Experimentally, Ca1 O3 Pt1 (Cmcm) has a volume of 11.40 Å³/atom (diffraction). Ca1 O3 Pt1 [Cmcm, #63] was studied in r2SCAN+rVV10, where its volume equals 11.3 Å³ per atom.
As1 Ni3 Ti2 Zr1 [Pmm2, #25] was studied in r2SCAN meta-GGA (remark: the magnetic order is undecided), where its maximum local magnetic moment equals 0.65 Bohr magnetons, its magnetic polarization J equals 0.10 T, its unsigned degree of spin polarisation at EF equals 5 % and its energy change from FM to the most stable non-FM ordering equals 1 meV per magnetic atom.
Al3 Fe2 Mn3 [P63/mcm, #193] was studied in r2SCAN meta-GGA, where its volume equals 13.6 Å³ per atom.
As measured, CaF2 (Fm-3m) has a surface energy of 0.45 J/m² (298 K). The (110) facet of fluorite CaF2 was studied in r2SCAN meta-GGA, where its E_surf equals 0.66 J m-2.
Sr3MnAsF5 [P63mc] was studied in HSE06 hybrid DFT, where its ΔHf equals -3.23 eV/atom.
Within r2SCAN meta-GGA, the (103) surface of Mn2Cu [I4/mmm] is found to have a workfunction of 4.37 eV.
Within r2SCAN+rVV10, Bi2 O5 S1 [C2, #5] is found to have a volume of 14.2 Å³ per atom.
Ca1 Fe1 Mg1 Te3 [P21/m, #11] was studied in r2SCAN meta-GGA, where its mass density equals 4.52 g cm⁻³, its decomposition energy (negative if stable) equals 93 meV/atom, its atomization energy per atom equals 3.49 eV/atom and its density of states at the Fermi energy equals 0.16 per eV per atom.
Ga1 Mo3 N5 [P-6m2, #187] was studied in r2SCAN meta-GGA, where its mass density equals 7.18 g cm⁻³, its decomposition energy (negative if stable) equals 134 meV/atom, its atomization energy per atom equals 5.30 eV/atom and its density of states at the Fermi energy equals 0.15 per eV per atom.
Ge1 Mo2 N4 [Aem2, #39] was studied in r2SCAN meta-GGA, where its calculated band gap Eg equals 0.00 eV.
Within r2SCAN meta-GGA, O4 Os1 Tl1 [I41/amd, #141] is found to have a volume of 18.8 Å³ per atom.
Within r2SCAN+rVV10, C1 Ga1 [P-1, #2] is found to have a ΔHf of 0.03 eV/atom.
Within r2SCAN meta-GGA, the (21-30) facet of Cr2 Zn1 [P-3m1, #164] is found to have an E_surf of 1.74 J m-2.
Mn2 Rh1 Ti1 [P4mm, #99] was studied in r2SCAN meta-GGA (remark: the magnetic order is undecided), where its maximum local magnetic moment equals 3.89 Bohr magnetons, its magnetic polarization J equals 0.00 T, its unsigned degree of spin polarisation at EF equals 0.00 % and its energy change from FM to the most stable non-FM ordering equals -206 meV per magnetic atom.
Measurements on WTe2 (Pmn21) find a density of 9.4 g/cm³. Within r2SCAN+rVV10, 2H-WTe2 [P63/mmc] is found to have a mass density of 9.46 g cm⁻³ and an atomization energy per atom of 4.55 eV/atom.
Pd5 Te4 [C2, #5] was studied in r2SCAN+rVV10, where its magnetic moment equals 0.00 Bohr magnetons per atom.